DFT results

Task: estimate the r²SCAN result for a (211)-oriented LiTa3Os4 surface (I41/amd).
Answer: surface energy γ 3.2 J m⁻²

Task: estimate the r²SCAN result for the (0001) surface of SrSnS2 (R-3m) (remark: may be polar).
Answer: surface energy γ 1.7 J m⁻²

Task: estimate the r²SCAN+U+rVV10 result for cubic strontium titanate (Pm-3m).
Answer: volume per atom 12 Å³/atom
Experimentally, it has a volume of 11.91 Å³/atom (diffraction).

Q: What does r²SCAN give for NbRuAu (Pmma)?
A: The volume per atom is 16 Å³/atom.

Q: What does r²SCAN give for Rb4Ba4TiNb2WO15(O2) (P1)?
A: The ΔEf is -2.7 eV per atom.

Task: estimate the r²SCAN+rVV10 result for cesium aluminum tungstate (CsAlW2O8) (P-3m1).
Answer: K0 42 GPa

Task: estimate the r²SCAN+U, at the excited state's structure result for Ca3Al2Si3O12 (Ia-3d).
Answer: depth of the Ce³⁺ 5d level below the conduction band minimum 1.66 eV

Q: What does r²SCAN give for CuTi2N3 (R-3m)?
A: The volume per atom is 11 Å³/atom.

Task: estimate the r²SCAN+D4 result for BiCu2SbS4 (Cm).
Answer: mass density 5.71 g/cm³ and energy relative to competing phases 50 meV/atom

Q: What does r²SCAN give for LuNiSn2 (Pnma)?
A: The volume per atom is 21 Å³/atom.

Task: estimate the HSE result for AlPaCl8 (I-4).
Answer: theoretical bandgap 4.0 eV

Q: What does r²SCAN+rVV10 give for Ca3GeSe3S (Pmn21)?
A: The mass density is 3.93 g/cm³, the energy relative to competing phases is 39 meV/atom and the cohesive energy is 4.55 eV per atom.

Q: What does band alignment (HSE06, as a correction to r²SCAN) give for a (110)-oriented Al2HfO5 surface (Cmcm) (against: GaAs) (remark: a learned potential puts a cut that couldn't be used 0.23 J/m² lower; the crystal distorts in a learned potential)?
A: The conduction-band discontinuity ΔEC with respect to GaAs (HSE06 hybrid functional) is 3.40 eV, the HSE06 valence band offset (hole barrier) from GaAs is 2.06 eV and the lower of the electron and hole barriers from GaAs (HSE06, most stable facet) is 2.06 eV.

Task: estimate the HSE result for CdIn2SiP4 (Pmn21).
Answer: volume per atom 23 Å³/atom

Task: estimate the r²SCAN result for a (24-61)-oriented Ta6WN7 surface (P-6).
Answer: surface energy γ 2.9 J m⁻²

Task: estimate the r²SCAN+rVV10 result for a (010)-oriented GaTeI surface (Pnnm).
Answer: surface energy γ 0.1 J m⁻²